Calculated properties

r2SCAN meta-GGA run on SrSiO₃ in C2/c finished: volume = 14 Å³ per atom
HSE06 hybrid DFT run on Ra₂CaH₂O₂ in I4/mmm finished: volume = 21 Å³ per atom
r2SCAN meta-GGA run on SrLu₂Y₉Zn₂S₁₀ in P4/nmm finished: volume = 22 Å³ per atom
r2SCAN meta-GGA run on LiSc₁₂(NH)(NH₂)₅F₃₀ in P1 finished: volume = 12 Å³ per atom
r2SCAN meta-GGA run on LiHf₇Si₇Te₇ in C2/c finished: volume = 24 Å³ per atom
r2SCAN+rVV10 run on ordered LiMg₀.₂₅Zn₂.₇₅In₅Te₂Se₉ in C2 finished: volume = 28 Å³ per atom
r2SCAN meta-GGA run on Pd₂AgAu₃ in Amm2 finished: volume = 17 Å³ per atom
r2SCAN meta-GGA run on Ni₂Pd₂Pt₅ in I4/mmm finished: volume = 14 Å³ per atom
r2SCAN meta-GGA run on SnV₂O₄ in P1 finished: volume = 15 Å³ per atom
r2SCAN meta-GGA run on KGdO2 in R-3m finished: volume = 17 Å³ per atom
r2SCAN meta-GGA run on TiVMoN3 in P-62c finished: volume = 9 Å³ per atom
r2SCAN meta-GGA run on Li₁₄Zn₁₂N₁₃ in R3 finished: volume = 10 Å³ per atom
r2SCAN+rVV10 run on Cs4MgS3 in P21 finished: volume = 34 Å³ per atom
r2SCAN meta-GGA run on inverse perovskite Sr₃GeO in Pnma finished: volume = 26 Å³ per atom [measured: volume = 25.73 Å³/atom (diffraction)]
r2SCAN meta-GGA run on Rb₂Sr₂TiNb₂O₁₀ in Ccc2 finished: volume = 14 Å³ per atom
r2SCAN+rVV10 run on YB3O6 in P-1 finished: volume = 10 Å³ per atom